DFT results

When a Zn-for-Mg substitution (Zn_{Mg}) (4-fold site) in Mg₂SiO₄ (Cmc2₁) (1 of 12 replaced) is calculated with rSCAN, the theoretical largest energy gap near the Fermi level is 5.070 eV and the theoretical energy separation between the highest filled and lowest empty states is 5.070 eV. Measurements on undoped Mg2SiO4 (forsterite, Pnma) find an optical gap of 7.5 eV (single crystal, onset of absorption, possibly excitonic, band gap may be higher, optical transmission). When a Hg-for-Cd substitution (Hg_{Cd}) (site 3 of 8) in ordered CdS₀.₂₅Se₀.₇₅ (P3m1) (1 of 24 replaced) is calculated with r²SCAN, the theoretical largest energy gap near the Fermi level is 0.990 eV and the theoretical energy separation between the highest filled and lowest empty states is 0.990 eV. We ran DD-RSH-CAM on Cd₂HfSnO₆ (R3) and found that its theoretical largest energy gap near the Fermi level is 4.753 eV and its theoretical energy separation between the highest filled and lowest empty states is 4.753 eV. We ran DD-r2SCANH on Y₂MnZrS₆ (R3) and found that its theoretical largest energy gap near the Fermi level is 2.528 eV, its theoretical energy separation between the highest filled and lowest empty states is 2.528 eV and its maximum atom-resolved spin moment is 4.482 μB. We ran r²SCAN on wurtzite GaP and found that its theoretical largest energy gap near the Fermi level is 1.731 eV and its theoretical energy separation between the highest filled and lowest empty states is 1.731 eV. In the lab, GaP (wurtzite, P63mc) shows a band gap of 2.13 eV (nanostructure, 4 K). We ran HSE06+D3(BJ) on a Se-for-S substitution (Se_{S}) (site 3 of 5) in Sn₄PtS₁₀ (P-3m1) (1 of 30 replaced) and found that its theoretical largest energy gap near the Fermi level is 1.572 eV and its theoretical energy separation between the highest filled and lowest empty states is 1.572 eV. When a Ge-for-In substitution (Ge_{In}) (next to 4 As) in In₃Ga₄P₃As₄ (R3m) (1 of 9 replaced) is calculated with HSE, the theoretical largest energy gap near the Fermi level is 0.775 eV and the theoretical energy separation between the highest filled and lowest empty states is 0.000 eV. When a Se-for-F substitution (Se_{F}) (2-fold site) in BaYF₅ (C2/c) (1 of 20 replaced) is calculated with HSE12, the theoretical largest energy gap near the Fermi level is 3.982 eV, the theoretical energy separation between the highest filled and lowest empty states is 2.444 eV, the net magnetic moment of the simulation cell (spin only) is 1 μB and the maximum atom-resolved spin moment is 0.545 μB. We ran AM05 on HgRhF₆ (R-3) and found that its theoretical largest energy gap near the Fermi level is 1.499 eV and its theoretical energy separation between the highest filled and lowest empty states is 0.000 eV. We ran HSE on Cs₂Hg₃I₈ (P1) and found that its theoretical largest energy gap near the Fermi level is 2.693 eV and its theoretical energy separation between the highest filled and lowest empty states is 2.693 eV. We ran LDA on ordered Mg₀.₆₂₅Zn₀.₃₇₅O (F222) and found that its theoretical largest energy gap near the Fermi level is 2.543 eV and its theoretical energy separation between the highest filled and lowest empty states is 2.543 eV. We ran HSE on a neutral As-on-Ga antisite defect (As_{Ga}) (site 2 of 8) in ordered GaP₀.₆₂₅As₀.₃₇₅ (R3m) (48 atoms per supercell) and found that its theoretical largest energy gap near the Fermi level is 0.783 eV and its theoretical energy separation between the highest filled and lowest empty states is 0.783 eV. When a neutral vacant O site (Va_{O}) (4-fold site) in Sr₃Sc₂Cu₂O₅Se₂ (I4/mmm) (28 atoms per supercell) is calculated with B3PW91, the theoretical largest energy gap near the Fermi level is 1.511 eV and the theoretical energy separation between the highest filled and lowest empty states is 1.511 eV. Experimentally, undoped Sr3Sc2Cu2O5Se2 (I4/mmm) has a band gap of 2.9 eV. We ran PBEsol0 on Au substituting for Cu in stannite Cu2CdGeSe4 (I-42m) (25% Au) (remark: doubtful: differences from other cells or methods may come from unequal k-meshes, smearings or other settings) and found that its theoretical largest energy gap near the Fermi level is 1.169 eV and its theoretical energy separation between the highest filled and lowest empty states is 1.169 eV. When undoped Cu2CdGeSe4 (tetragonal stannite, I-42m) is measured, the band gap is 1.2 eV (single crystal, 300 K, optical absorption). When a P-for-N substitution (P_{N}) (site 4 of 5) in ordered Sc₀.₆Ga₀.₂Al₀.₂N (R3m) (1 of 20 replaced) is calculated with HSE, the theoretical largest energy gap near the Fermi level is 1.391 eV and the theoretical energy separation between the highest filled and lowest empty states is 1.391 eV. We ran HSE on rhombohedral BiAlO₃ (R3c) and found that its theoretical largest energy gap near the Fermi level is 4.156 eV and its theoretical energy separation between the highest filled and lowest empty states is 4.156 eV. We ran HSE on Cd₃Zn₃SSe₅ (P3m1) and found that its theoretical largest energy gap near the Fermi level is 1.670 eV and its theoretical energy separation between the highest filled and lowest empty states is 1.670 eV. We ran r²SCAN on Cd3Se2Te (P31m) and found that its theoretical largest energy gap near the Fermi level is 0.884 eV and its theoretical energy separation between the highest filled and lowest empty states is 0.884 eV. When a S-for-O substitution (S_{O}) (site 1 of 2) in K₂Zn₃O₄ (C2/c) (1 of 16 replaced) is calculated with HSE, the theoretical largest energy gap near the Fermi level is 3.104 eV and the theoretical energy separation between the highest filled and lowest empty states is 3.104 eV. We ran HSE on neutral interstitial Cu (Cuᵢ) in CsKAgSb (Ama2) (32 atoms per supercell) and found that its theoretical largest energy gap near the Fermi level is 1.525 eV and its theoretical energy separation between the highest filled and lowest empty states is 0.000 eV. We ran GW (G0W0 from r2SCAN) on a N-for-O substitution (N_{O}) (next to 2 H) in H₂FePO₅ (C2/c) (5% N-doped) (remark: not the ground state) and found that its theoretical largest energy gap near the Fermi level is 1.651 eV and its theoretical energy separation between the highest filled and lowest empty states is 1.651 eV. When a neutral vacant O site (Va_{O}) (site 2 of 4) in NaCu₂H₂Se₂O₁₀ (C2/m) (34 atoms per supercell) is calculated with HSE (remark: doubtful), the theoretical largest energy gap near the Fermi level is 1.267 eV. We ran optB88-vdW on a Ba-for-Ti substitution (Ba_{Ti}) in 1T-TiS₂ (11.1% Ba-doped) and found that its theoretical largest energy gap near the Fermi level is 0.216 eV and its theoretical energy separation between the highest filled and lowest empty states is 0.000 eV. In the lab, undoped TiS2 (P-3m1) shows a band gap of 0.2 eV (approximate, degenerate semiconductor). We ran r2SCANh on a neutral vacant O site (Va_{O}) (4-fold site) in Na₄MoN₂O₂ (P-1) (36 atoms per supercell) and found that its theoretical largest energy gap near the Fermi level is 2.491 eV and its theoretical energy separation between the highest filled and lowest empty states is 2.491 eV. When a Cu-for-Ag substitution (Cu_{Ag}) in NaAg₃S₂ (Fd-3m) (1 of 12 replaced) is calculated with HSE, the theoretical largest energy gap near the Fermi level is 1.793 eV and the theoretical energy separation between the highest filled and lowest empty states is 1.793 eV. When Se substituting for Cl in Ag2ZnCl4 (I-4) (3.12% Se) is calculated with r²SCAN, the theoretical largest energy gap near the Fermi level is 1.889 eV and the theoretical energy separation between the highest filled and lowest empty states is 0.744 eV. We ran DSH on Cd₃Zn₃S₄Te₂ (P3m1) and found that its theoretical largest energy gap near the Fermi level is 1.733 eV and its theoretical energy separation between the highest filled and lowest empty states is 1.733 eV. We ran HSE on a Sb-for-Sn substitution (Sb_{Sn}) in SrLaFeSnO₆ (Pc) (1 of 4 replaced) (remark: not the ground state; doubtful) and found that its theoretical largest energy gap near the Fermi level is 1.431 eV. We ran GGA-PBEsol on a neutral vacant Ga site (Va_{Ga}) (site 2 of 2) in InGa₆N₇ (R3) (28 atoms per supercell) and found that its theoretical largest energy gap near the Fermi level is 0.932 eV and its theoretical energy separation between the highest filled and lowest empty states is 0.296 eV. We ran DD-PBE0 on AgTaO₃ (R-3c) and found that its theoretical largest energy gap near the Fermi level is 3.117 eV and its theoretical energy separation between the highest filled and lowest empty states is 3.117 eV. When a neutral vacant K site (Va_{K}) in ordered Rb₁.₅K₀.₅AuSb (Pm) (32 atoms per supercell) is calculated with HSE (remark: doubtful: the k-mesh, or the interpolation on it, may be too coarse), the theoretical largest energy gap near the Fermi level is 1.381 eV. When Ga₄Al₃P₃As₄ (Cm) is calculated with HSE, the theoretical largest energy gap near the Fermi level is 2.080 eV and the theoretical energy separation between the highest filled and lowest empty states is 2.080 eV.